Simulation summary

formula; symmetry; system; method; remark; formation energy [eV per atom]; measured
GeHfO₈SnW; #44; -; TPSS; doubtful: it includes the strain energy of another functional's geometry; -2.11; -
ordered MoS₁.₇₅Se₀.₂₅; #8; -; PBE+D3(BJ); -; -0.98; -
BaGe₄Rh₄Sr; #12; -; DFT-r2SCAN; doubtful: it includes the strain energy of another functional's geometry; -0.82; -
AlInN₁₀Sc₆Y₂; #1; -; PET-OMAD-S (machine-learned potential); -; -1.68; -
AgAu₂Pt₃; #5; -; PET-OMat-S (machine-learned potential); -; 0.02; -
gamma-InSe; #160; two-dimensional crystal, number of layers: 1; DFT (LDA); -; -0.44; -
BiSbBr6; R3; -; PBE+D3(BJ); -; -0.90; -
Hf₂S₆Zr; #12; two-dimensional crystal, number of layers: 1; PET-OMat-S+D3(BJ) (machine-learned potential); -; -1.60; -
GeNiPdSi; #31; -; SevenNet-0 (machine-learned potential); doubtful: it relaxed to a cell whose proportions differ from the given one's by over 8%; -0.43; -
SZr; #194; -; DFT (LDA); doubtful: it includes the strain energy of another functional's geometry; -1.90; -
O₁₂Pb₄SnTiZr₂; #107; -; DFT-PBEsol; -; -2.24; -
MoSe2; P21/m; -; r²SCAN+D3(BJ); -; -0.64; MoSe2 (P63/mmc): formation enthalpy = -234.2 kJ/mol (powder, 298.15 K, fluorine-combustion calorimetry)
Pd4Ni2SnGe2; Pm; -; optB88-vdW; -; -0.35; -
Au₃Co; #221; -; SevenNet-0 (machine-learned potential); not the ground state; 0.24; -
HfO₆Sr₂Ti; #225; -; DFT-PBE; -; -3.26; -
hexagonal GaMn₃; -; -; DFT-PBE; "not the ground state; doubtful: the run may have ended in a false, metastable or unconverged electronic or spin state"; 0.01; -
LaNb₂O₈Y; #5; -; SevenNet-l3i5 (machine-learned potential); -; -3.09; -
C₄HfSi₂Zr; #8; -; r²SCAN+rVV10; -; -0.19; -
ordered Si₀.₅Ge₀.₅; #156; -; SevenNet-0 (machine-learned potential); -; -0.02; -
BiO₂Y₂; #139; -; DFT (LDA); -; -3.00; -
Al₂CdGa₂O₈Zn; #12; -; MACE-MPA-0 (machine-learned potential); -; -2.12; -
Al3P2As; I-4m2; -; DFT-PBE; -; -0.58; -
Br₂CuGaI₂; #12; -; vdW-DF-cx; -; -0.77; -
ordered Cd₀.₂Zn₀.₈Se; #160; -; SCAN; doubtful: it includes the strain energy of another functional's geometry; -0.74; -
YScTa2O8; P1; -; DFT-r2SCAN; doubtful: it includes the strain energy of another functional's geometry; -3.49; -
Fe₂In₃S₈Sc; #166; -; DFT-PBEsol; doubtful: it includes the strain energy of another functional's geometry; -0.69; -
ferroelectric LiNbO3; R3c; -; MACE-MPA-0 (machine-learned potential); -; -2.64; formation enthalpy = -1338 kJ/mol
MgZnSi2O6; R3; -; DFT-PBE; -; -2.41; -
GeS₆Si₂; #5; -; WC; doubtful: it includes the strain energy of another functional's geometry; -0.46; -
BiC₂V; #186; -; PBE+D3(BJ); -; 0.93; -
ordered Bi₂Se₂.₅Te₀.₅; #12; -; PET-OMat-S+D3(BJ) (machine-learned potential); -; -0.34; -
orthorhombic NiO₃Y; -; -; RPBE; doubtful: it includes the strain energy of another functional's geometry; -2.03; -